First-principles data

spinel MgCr2O4
functional: r²SCAN
m_spin(Cr): 2.41 Bohr magnetons
experiment: ordered moment = 2.63 μB (for Cr, 4.2 K)

spinel HgCr2Se4
functional: r²SCAN
m_spin(Cr): 2.95 Bohr magnetons
experiment: ordered moment = 3 μB (for Cr, 2 K, saturation magnetization per Cr ion)